At the r2SCAN meta-GGA level, monoclinic RbH₅ [No. 12] shows an energy of formation of -0.03 eV per atom.

According to r2SCAN meta-GGA, trigonal Ca₃Rh₂H₁₂ [No. 164] has an energy of formation of -0.59 eV per atom.

According to r2SCAN meta-GGA, Hf2ZrNi3PdAs4 [Pm] has an energy of formation of -0.82 eV per atom.

At the r²SCAN+rVV10 level, orthorhombic Ba₂MgThSe₅ [No. 36] shows an energy of formation of -2.09 eV per atom.

At the r2SCAN meta-GGA level, monoclinic Ti₃VMo [No. 11] shows an energy of formation of -0.05 eV per atom.

At the r2SCAN meta-GGA level, tetragonal Y₂FePt₄Ge₃ [No. 115] shows an energy of formation of -0.90 eV per atom.

At the r2SCAN meta-GGA level, orthorhombic La₃Si₂ [No. 71] shows an energy of formation of -0.66 eV per atom.

At the r2SCAN meta-GGA level, rhombohedral YbNi₃ [No. 166] shows an energy of formation of -0.28 eV per atom. Experimentally, it has a formation enthalpy of -104 kJ/mol.